Computed values

PET-OMAD-S (machine-learned potential) run on ordered Zr1.5Ti1.5Sn (Pm, no. 6) finished: ΔHf = -0.34 eV atom⁻¹
r²SCAN+SOC run on Pd5PtGe3 (Amm2, no. 38) finished: ΔHf = -0.51 eV atom⁻¹
MACE-MPA-0+D3(BJ) (machine-learned potential) run on InGa3AlP4Sb (Pm) finished: ΔHf = -0.30 eV atom⁻¹
r²SCAN run on Cd2OS (Cm, no. 8) finished: ΔHf = -0.96 eV atom⁻¹
GGA-PBEsol run on MgAcReO6 (P312) finished: ΔHf = -2.47 eV atom⁻¹
r²SCAN run on Ca5MgSe6 (P-62m, no. 189) finished: ΔHf = -2.03 eV atom⁻¹
GGA-PBEsol run on HfZrTa2W4C8 (P-1) finished: ΔHf = -0.39 eV atom⁻¹
r²SCAN+D3(BJ)-ATM run on YScGe2 (Pmc21, no. 26) finished: ΔHf = -0.94 eV atom⁻¹
MACE-MPA-0 (machine-learned potential) run on W2PdPt5 (C222, no. 21) finished: ΔHf = -0.23 eV atom⁻¹
OFR2 run on HfZr2Ga2 (P4/mbm, no. 127) finished: ΔHf = -0.57 eV atom⁻¹
r²SCAN run on Hf4AuS8 (F-43m, no. 216) (remark: doubtful: it includes the strain energy of another functional's geometry) finished: ΔHf = -1.59 eV atom⁻¹
HSE run on fergusonite LuNbO4 finished: ΔHf = -3.26 eV atom⁻¹
r²SCAN run on In4AlGa3N2As6 (Cm) finished: ΔHf = -0.32 eV atom⁻¹
r²SCAN+rVV10 run on V18Cu2NiP3 (P3, no. 143) (remark: doubtful: it includes the strain energy of another functional's geometry) finished: ΔHf = -0.36 eV atom⁻¹
r²SCAN run on Mg4Mo3WN8 (Imm2, no. 44) finished: ΔHf = -1.12 eV atom⁻¹
HSE run on B2PSb (R3m, no. 160) (remark: doubtful: it includes the strain energy of another functional's geometry) finished: ΔHf = 0.08 eV atom⁻¹
r²SCAN+D3(BJ) run on Sc6Ru5Sn (Immm, no. 71) finished: ΔHf = -0.68 eV atom⁻¹
GGA-PBEsol run on Sr2IrGe (Amm2) finished: ΔHf = -0.44 eV atom⁻¹
GGA-PBEsol run on V2Pd2C (R-3m, no. 166) finished: ΔHf = -0.44 eV atom⁻¹
r²SCAN run on In3BiTe4 (I4/mmm, no. 139) finished: ΔHf = -0.32 eV atom⁻¹
optB88-vdW run on Ti2Co3Ir3 (R-3m, no. 166) finished: ΔHf = -0.50 eV atom⁻¹
HSE run on YNi2Cu4 (I4/mmm, no. 139) (remark: doubtful: it includes the strain energy of another functional's geometry) finished: ΔHf = -0.10 eV atom⁻¹
r²SCAN-L run on CoTeMoO6 (P21212, no. 18) (remark: not the ground state; doubtful: it includes the strain energy of another functional's geometry) finished: ΔHf = -1.52 eV atom⁻¹
LDA run on CaC2-type YC2 (remark: doubtful: it includes the strain energy of another functional's geometry) finished: ΔHf = -0.21 eV atom⁻¹; vs experiment: formation enthalpy = -98.01 kJ/mol (High-temperature mass spectrometry of De Maria et al.)
HSE run on Y6In2C (Fm-3m, no. 225) (remark: doubtful: it includes the strain energy of another functional's geometry) finished: ΔHf = -0.55 eV atom⁻¹
LDA run on Ca3Au6Si5Ge (Fmm2, no. 42) (remark: doubtful: it includes the strain energy of another functional's geometry) finished: ΔHf = -0.57 eV atom⁻¹
PET-OMAD-S (machine-learned potential) run on Ba2SrY3Ag3In3 (Imm2) finished: ΔHf = -0.24 eV atom⁻¹
optB88-vdW run on BaSrCu2O3 (P-1, no. 2) (remark: doubtful: it includes the strain energy of another functional's geometry) finished: ΔHf = -1.95 eV atom⁻¹
SOGGA run on Ti8NiIrCo2 (I4/mmm) (remark: doubtful: it includes the strain energy of another functional's geometry) finished: ΔHf = -0.41 eV atom⁻¹
rVV10 run on Ni2Nb4S8Te3Se (P1) finished: ΔHf = -0.76 eV atom⁻¹
HSE run on Cs2Cu6S2TeSe (Cm) (remark: doubtful: it relaxed to a cell whose proportions differ from the given one's by over 8%) finished: ΔHf = -0.61 eV atom⁻¹
GGA-PBEsol run on Na6LaLuAs4 (C2/m, no. 12) finished: ΔHf = -0.64 eV atom⁻¹